Calculated properties

La2Fe2Se5 (Cmc21), (041) surface; DFT (r2SCAN) (remark: may be polar); surface energy γ: 0.6 J m⁻²
L21 Co2ZnGe; DFT (r2SCAN); bulk modulus B: 187 GPa
ordered In0.25Al0.75P (No. 215); hybrid DFT (HSE06); calculated direct band gap: 2.40 eV; bandgap calculated with spin–orbit coupling (SOC): 2.36 eV; D_calc: 3.06 g/cm3; energy relative to competing phases: 13 meV atom⁻¹
CeGeSi (No. 109); DFT (r2SCAN); bulk modulus B: 68 GPa
Mn2CoPb3 (No. 65); DFT (r2SCAN); volume: 22 Å³ per atom
ScPdBC (No. 129); DFT (r2SCAN); D_calc: 5.84 g/cm3; energy relative to competing phases: 174 meV atom⁻¹; energy of cohesion: 6.01 eV atom⁻¹; DOS at the Fermi level: 0.21 per eV per atom
MoMn2B4 (No. 71), (110) face; DFT (r2SCAN); vacuum work function: 4.7 eV
Tl2TiF6 (No. 164); Boltzmann equation in r²SCAN; average frequency-normalised phonon linewidth at 300 K (Boltzmann transport, r2SCAN): 20.40 %
La3ZrPd12 (No. 123); DFT (r2SCAN); volume: 18 Å³ per atom
Al2GeTe (No. 122); Boltzmann equation in the hybrid HSE06; off-diagonal fraction κOD/κL at 300 K from phonon Boltzmann transport at the HSE06 level: 0.63 %; anisotropy factor κ_lat(max)/κ_lat(min) at T = 300 K from the BTE with the HSE06 hybrid functional: 1.08; phonon thermal conductivity κph at 300 K in the direction of poorest heat conduction, calculated with HSE06: 21.37 W/m·K; mean frequency-normalised phonon linewidth at 300 K from HSE06 Boltzmann transport: 0.74 %; average κL at 300 K (HSE06, BTE): 22.47 W/m·K
cubic AlV2O4; DFT (r2SCAN); D_calc: 4.57 g/cm3; energy relative to competing phases: -43 meV atom⁻¹; energy of cohesion: 6.30 eV atom⁻¹; DOS at the Fermi level: 0.16 per eV per atom
stannite-type CuZn2InS4; r²SCAN+rVV10 with independent particles and HSE06's gap, at long wavelengths; zero-frequency birefringence at the independent-particle level: 0.026; independent-particle refractive index in the long-wavelength limit: 2.45
orthorhombic indium(II) sulfide; r²SCAN+rVV10; r2SCAN Boltzmann-transport lattice thermal conductivity κl along the best-conducting direction at 300 K: 8.44 W/m·K
Sc3Cu2Ga (No. 164); DFT (r2SCAN); bulk modulus B: 92 GPa
CdZn2Se3 (No. 9); hybrid DFT (HSE06); calculated energy gap: 2.1 eV
AgCdInSe3 (No. 8); r²SCAN+rVV10; bulk modulus B: 53 GPa
PdAu4In2 (No. 139), start: r²SCAN; G0W0 from r²SCAN; G0W0 quasiparticle lifetime of electrons 2 eV above the Fermi level: 14.4 fs; G₀W₀ IMFP for 2 eV electrons: 14.8 nm; hot-hole lifetime at 2 eV (G0W0): 17.4 fs; hole IMFP at 2 eV (G0W0): 6.7 nm; G₀W₀ IMFP for 5 eV electrons: 3.9 nm
Sc4TaN5 (No. 194); DFT (r2SCAN); modulus of rigidity: 185 GPa; Young's modulus of elasticity: 443 GPa
Al4SiO8 (No. 12); DFT (r2SCAN); D_calc: 3.55 g/cm3; energy relative to competing phases: 61 meV atom⁻¹; energy of cohesion: 6.40 eV atom⁻¹; vs experiment: Al4SiO8 (mullite, Pbam): density = 3.096 g/cm³ (single crystal, 298 K)
olivine lithium nickel phosphate; r²SCAN+U, with HSE06's ε∞; highest optical phonon frequency for q → 0 including the nonanalytic term: 1179 cm^-1; static birefringence Δn(0): 0.071
Nb3Si2 (No. 127); DFT (r2SCAN); frequency increase Δω of the highest Raman mode on a linear contraction of 1%: 22.7 cm^-1
Sr2CaWO6 (No. 14); r²SCAN+rVV10; volume: 14 Å³ per atom; vs experiment: volume = 13.84 Å³/atom (293 K, diffraction)
Ba2VO4 (No. 14), u: 8.0, double counting: following, bands: r2scan, kelvin: 600, wavelength: 633; r²SCAN+DMFT at 600 K with U = 8 eV and no U on the anions, paramagnetic, from the conductivity under 0.5 eV (remark: as a metal, which may be false); DMFT plasma frequency from the optical conductivity below 0.5 eV: 0.36 eV
In3VO6 (R-3); hybrid DFT (HSE06); calculated direct band gap: 1.74 eV
Mn2VO5 (No. 12); r²SCAN+U; D_calc: 3.68 g/cm3; energy relative to competing phases: 25 meV atom⁻¹
BaCo2P2 (No. 139); r²SCAN+rVV10 (remark: the magnetic order is undecided); maximum local magnetic moment: 0.53 μB; magnetization: 0.13 T; magnitude of the spin polarization at the Fermi level: 40 %; energy change from FM to the most stable non-FM ordering: 1 meV per magnetic atom
TaS2 (P63/mmc); DFT (r2SCAN); current spin polarisation (positive for majority spin): 16 %; smallest principal value of the plasma frequency tensor: 0.95 eV; maximum directional plasma frequency ωp,max: 2.50 eV; resistivity–MFP product: 31.2 10⁻¹⁶ Ω m²; product of bulk resistivity and mean free path along the most favourable axis: 22.8 10⁻¹⁶ Ω m²; ρλ along the worst axis: 117.4 10⁻¹⁶ Ω m²
YPd4 (P4/m); DFT (r2SCAN); calculated energy gap: 0.0 eV
Cr3GaC2 (No. 194); DFT (PBEsol); D_calc: 6.89 g/cm3; energy relative to competing phases: 76 meV atom⁻¹; DOS at the Fermi level: 0.88 per eV per atom
Y3Se4 (No. 160); r²SCAN, for the best-conducting or the mean polarisation; photon energy at which the interband ε2 reaches 1 for the best-conducting or the mean polarization: 0.85 eV
Pb2B2O5 (P21/c); r²SCAN+rVV10; D_calc: 6.95 g/cm3; energy relative to competing phases: 26 meV atom⁻¹; energy of cohesion: 5.70 eV atom⁻¹
TiCr2 (Fd-3m); linear response in r²SCAN; λ: 0.24